First-principles data

crystal	symmetry	case	theory	result	lab value
Na₂PbNiO₄	C2/m	temperature: 300	r²SCAN+U	relative weight of four-phonon processes in the scattering of heat-conducting phonons at 300 K (r2SCAN+U Boltzmann transport) 3.5 %; phonon mean free path at 50% cumulative lattice thermal conductivity at 300 K (BTE, r2SCAN+U) 37.6 nm	-
Zn₂GaAsS₂	Cmc2₁	-	r2SCAN meta-GGA	shear modulus of elasticity 38 GPa; elastic modulus 98 GPa	-
MnRuSn	Pnma	(013) facet	r2SCAN meta-GGA	vacuum work function 4.49 eV	-
α-MoSi2	I4/mmm	(103) surface	r2SCAN meta-GGA	vacuum work function 4.59 eV	MoSi2 (I4/mmm): work function = 4.73 eV
YW₂O₆	Pmc2₁	-	r2SCAN meta-GGA	volume per atom 12.7 Å³/atom	-
LiGa₂	P6₂22	(0001) facet	r2SCAN meta-GGA	γ_surf 0.37 J m⁻²	-
aragonite (CaCO₃)	-	temperature: 300	Boltzmann equation in PET-MAD, on a structure that the potential relaxed and DFT didn't	fractional contribution of the wave-like channel to κ_ph at T = 300 K from the BTE using a machine-learning potential (MLP) 25.00 %; MLIP-BTE ratio of four-phonon to total scattering for heat-conducting modes at T = 300 K 24.0 %; Λ_50 at 300 K (phonon BTE, MLIP) 4.6 nm; a-axis lattice thermal conductivity at 300 K (BTE, machine-learned potential) 2.05 W/mK; bb component of the lattice thermal conductivity tensor at 300 K (BTE with MLIP force constants) 2.19 W/mK; κ_L,c(300 K) from MLIP + phonon BTE 1.91 W/mK	thermal conductivity = 2.3 W/(m K) (aragonite, 298 K, average of literature measurements, mostly 20-35 C), thermal conductivity = 2.23 W/(m K) (aragonite, polycrystal, 298 K)
LiPd₂Be₁₅	R-3m	-	r2SCAN meta-GGA	shear modulus of elasticity 117 GPa; elastic modulus 268 GPa	-
Ga₂SnSe₃	P3m1	-	r2SCAN meta-GGA	shear modulus of elasticity 11 GPa; elastic modulus 28 GPa	-
Sr₄Sb₂Te	I-42d	-	HSE06 hybrid DFT	calculated lowest direct bandgap 2.00 eV	-
RhSbTe	P2₁3	temperature: 600, bands: hse06, carriers: electrons, doping: 19	r²SCAN's bands fitted to HSE06's (with spin-orbit coupling)	HSE06 band gap of the underlying bands, including spin–orbit coupling 0.72 eV	-
LiSm3SiSe4S3	P63	-	HSE06 hybrid DFT	formation enthalpy -1.78 eV/atom	-
KNaCaSiS₄	Cc	-	r2SCAN meta-GGA	a-axis lattice thermal conductivity at 300 K (r2SCAN, phonon BTE) 1.49 W/mK; r2SCAN lattice thermal conductivity κ_L in the b direction at 300 K from the phonon Boltzmann equation 1.50 W/mK; lattice thermal conductivity κ_L in the c direction at 300 K from the phonon BTE with the r2SCAN functional 1.25 W/mK; mean free path above which phonons carry half of the heat at 300 K (Boltzmann transport, r²SCAN) 17.0 nm; κ_L (avg., isotopically pure, 300 K, r2SCAN-BTE) 1.54 W/mK; r2SCAN BTE 4ph share of heat-carrying phonon scattering at T = 300 K 9.6 %	-
LiMoOBrF₄	P1	-	rev-vdW-DF2	volume per atom 15.3 Å³/atom	-
Rb₂CdZn₂GeTe₆	P2₁2₁2₁	-	r2SCAN meta-GGA	formation enthalpy -0.61 eV/atom	-
BaLaThCuAu₂Bi₄	Cc	temperature: 300, bands: hse06, carriers: holes, doping: 19	r²SCAN's bands fitted to HSE06's (with spin-orbit coupling)	HSE06 band gap of the underlying bands, including spin–orbit coupling 0.17 eV	-
YZr₂Pt₂AuSb₄	I-42d	-	r2SCAN meta-GGA	calculated electronic band gap 0.57 eV	-
MnPtAl	P6₃/mmc	-	r2SCAN meta-GGA	shear modulus of elasticity 55 GPa; elastic modulus 146 GPa	-
K₂In₂BiAs	P4mm	-	r²SCAN+rVV10, from the optical spectrum	plasma frequency ω_p of the free electrons 3.97 eV	-
Na₁₂Sr₂Ca(CN₂)₉	P-3m1	-	r2SCAN meta-GGA	high-frequency relative permittivity 2.99; frequency of the lowest-lying optical mode 71 cm⁻¹; top of the phonon spectrum at Γ with the LO–TO correction applied 2144 cm⁻¹; reciprocal effective permittivity for polarons (1/ε∞ − 1/ε0) 0.232	-
Zn₄SiO₆	P2₁	-	r2SCAN meta-GGA	lowest eigenvalue of the piezoelectric strain tensor d_3jk (field along polar axis 3) -6.4 pC/N; k²_max (thickness-shear mode) 12.4 %; max. clamped-film piezoelectric constant e31,f 0.96 C m⁻²; maximum piezoelectric energy-harvesting FOM (e31,f)²/(ε_0ε_r) 12.8 GPa	-
ScMoC2	P63/mmc	-	linear response in r²SCAN	electron-phonon mass enhancement parameter λ 2.78	-
TbThSe₂	R-3m	(10-17) facet	GGA-PBEsol	γ_surf 0.91 J m⁻²	-
Mg3BiSb5	I212121	temperature: 300	derived from AMSET without the carriers' screening of phonons (r²SCAN's bands fitted to HSE06's, with spin-orbit coupling), and from the phonons' Boltzmann equation (r²SCAN+rVV10)	maximum n-type thermoelectric figure of merit at 900 K (κ_L scaled from 300 K) 3.07	-
Pt6SbAsTe2	P21/m	-	r²SCAN+D4	compression modulus 79 GPa	-
VO	P-6m2	-	r²SCAN+U	volume per atom 9.8 Å³/atom	VO (Fm-3m): volume = 8.74 Å³/atom (diffraction)
BaZn₂As₂	P-3m1	-	r2SCAN meta-GGA	density ρ 5.76 g/cm³; energy above the convex hull of competing phases 39 meV/atom; cohesive energy (E_coh) 2.94 eV/atom	-
CuGeF₆	P-1	temperature: 300	Boltzmann equation in PET-MAD, on a structure that the potential relaxed and DFT didn't	MLIP-BTE ⟨κ_lat⟩ at 300 K 4.34 W/mK; lattice thermal conductivity along the most conductive direction at 300 K from the Boltzmann transport equation with a machine-learned potential 6.03 W/mK; lowest principal lattice thermal conductivity (LTC) at 300 K from a phonon BTE calculation with a machine learning potential (MLP) 2.13 W/mK; lattice thermal conductivity anisotropy ratio κ_max/κ_min at 300 K (BTE, machine-learned potential) 2.84; Tr(κ_L)/3 of the isotope-pure crystal at 300 K from the phonon Boltzmann equation with an ML interatomic potential 4.36 W/mK; mean relative phonon linewidth at 300 K (BTE, machine-learning potential) 2.98 %	-
Ge3Si3As	Pnma	-	r2SCAN meta-GGA	shear modulus of elasticity 20 GPa; elastic modulus 54 GPa	-
CdGa₂SnP₄	I-42m	-	HSE06 hybrid DFT	calculated electronic band gap 1.70 eV	-
WOBr4	I4	-	r2SCAN meta-GGA	net spin moment 0.00 μ_B/atom	-
Hf6Sn2O	Fm-3m	-	r2SCAN meta-GGA	volume per atom 19.4 Å³/atom	-